Calculated properties

We ran r2SCAN, from the Fermi surface on Rh3Sb (space group Pm-3m, cubic) and found that its average Drude plasma frequency is 3.58 eV.
When the (131) surface plane of Mg3In2S6 (space group C2/m, monoclinic) is calculated with r²SCAN, the ionization potential is 6.1 eV.
We ran perturbation theory (r2SCAN) on In6WO12 (space group R-3, rhombohedral) and found that its AMSET input high-frequency relative permittivity is 4.8.
We ran HSE06, with r2SCAN's spin-orbit correction on Cu2HgSiS4 (space group Pmn21, orthorhombic) and found that its calculated bandgap of the photodiode absorber is 1.68 eV.
When Ba3MoO6 (space group P21/c, monoclinic) is calculated with G₀W₀@r2SCAN, the onset energy of fast electron-initiated impact ionization (G0W0) is 9.76 eV, the calculated G₀W₀ QP energy gap taken as input to the ionization rates is 3.93 eV, the onset energy of fast impact ionization for holes (G0W0) is 10.3 eV and the hot-electron lifetime 15 eV above the conduction band edge (G0W0) is 1.20 fs.
When BaPt (space group P63/mmc, hexagonal) is calculated with r²SCAN, the E_f is -0.9 eV per atom.
When Mg3Pd4Bi (space group Im-3m, cubic) is calculated with r²SCAN, the width of the energy window where the principal components of Re ε differ in sign is 0.00 eV, the chroma C* is 18, the CIE L* is 82, the redness (a*) is 8, the CIELAB b* is 16 and the minimum principal-axis plasma energy ħω_p,min is 6.03 eV.
We ran r²SCAN on Zr2Co2Pb (space group P4/mbm, tetragonal) and found that its E_f is -0.3 eV per atom.
When the (0001) surface plane of AuSb3 (space group R-3m, rhombohedral) is calculated with r2SCAN+rVV10, the surface energy per unit area is 0.6 J m⁻².
When BaPt4As6 (space group C2/c) is calculated with TASK, the TASK-calculated energy separation between the lowest direct gap and the fundamental gap is 0.06 eV.
When Cu2MgSnTe4 (space group I-42m) (temperature: 600, carriers: holes, doping: 19) is calculated with r²SCAN, the best-to-worst-axis S²σ ratio at 600 K from AMSET, at the hole concentration that maximises the best-axis S²σ is 1.0, the peak p-type ZT at 600 K with an assumed lattice thermal conductivity is 0.95, the valence-band deformation potential is 1.6 eV and the AMSET input high-frequency relative permittivity is 11.8.
We ran r²SCAN on Fe8In2Sn (space group C2/m, monoclinic) and found that its incompressibility is 132 GPa.
We ran r2SCAN+U, harmonic on Cu6CoO8Cl (space group Fm-3m, cubic) (element: Co) and found that its lowest ω_opt(Γ) (r2SCAN+U, < 0 if imaginary) is 84 cm⁻¹, its highest zone-centre mode frequency from r²SCAN+U, neglecting LO–TO splitting is 624 cm⁻¹, its min ωph(q) over cell-doubling q (r2SCAN+U, < 0 if imaginary) is 81 cm⁻¹, its largest imaginary phonon frequency (r2SCAN+U, reported as negative, 0 if none) is 0 cm⁻¹, its phonon ω_max (r2SCAN+U) is 628 cm⁻¹ and its ⟨ωph⟩ (r2SCAN+U) is 335 cm⁻¹.
When Y2Ge2O7 (space group P43212, tetragonal) is calculated with r²SCAN (remark: without LO-TO splitting), the ω_max(Γ) is 887 cm⁻¹.
When Hf4ZrC4 (space group P-1) is calculated with r²SCAN, the calculated energy band gap is 0.0 eV.
When the (101) surface plane of chalcopyrite ZnGeSb2 is calculated with r2SCAN+rVV10 (remark: may be polar), the surface energy per unit area is 0.8 J m⁻².
When Zn2MnTa2O8 (space group C2/c, monoclinic) is calculated with r2SCAN+U, the cell volume per atom is 12 Å³ per atom. In the lab, it shows a volume of 11.48 Å³/atom (diffraction).
We ran r2SCAN+U on FeTiO3 (space group Cc, monoclinic) and found that its cell volume per atom is 11 Å³ per atom. As measured, FeTiO3 (R-3) has a volume of 10.53 Å³/atom (diffraction).
We ran Boltzmann equation in r2SCAN, with Al's mass set to 114.8 on LiAlSe2 (space group Pna21) (temperature: 300, mass of: Al, mass: 114.8) and found that its wave-like tunneling fraction of the lattice thermal conductivity at room temperature from the Boltzmann transport equation in r2SCAN with the mass of one element altered is 1.47 %, its relative weight of four-phonon processes in the scattering of heat-conducting phonons at room temperature after changing the mass of one atomic species (r2SCAN Boltzmann transport) is 12.5 %, its phonon MFP at 50% κL accumulation at room temperature from the r2SCAN BTE with the atomic mass of one element modified is 113.7 nm, its κph,a (300 K, r2SCAN BTE, modified mass for one atomic species) is 7.19 W/m-K, its b-axis lattice thermal conductivity at room temperature (BTE, r2SCAN) with the atomic mass of one element changed is 7.03 W/m-K and its r²SCAN Boltzmann transport lattice thermal conductivity κ_lat along c at room temperature with an artificial mass for one element is 8.11 W/m-K.
When Rh3Cu (space group R-3m, rhombohedral) (spin-orbit: if heavy) is calculated with linear response in r2SCAN, the electron-phonon coupling parameter λel-ph is 0.41.
When BaAu2Bi2 (space group P21/m, monoclinic) is calculated with r²SCAN, the E_f is -0.6 eV per atom.
We ran HSE06, with r2SCAN's spin-orbit correction on AgBC4N4 (space group P-43m, cubic) and found that its calculated bandgap of the photodiode absorber is 5.84 eV.
We ran r2SCAN+D4, from the optical spectrum on Tm4S3 (space group R-3m, rhombohedral) and found that its Drude plasma energy ħω_p is 2.63 eV.
When LuMgPb (space group I4/mmm) is calculated with isotropic Eliashberg theory in r2SCAN, the isotropic Eliashberg Tc (r2SCAN) is 0.0 K.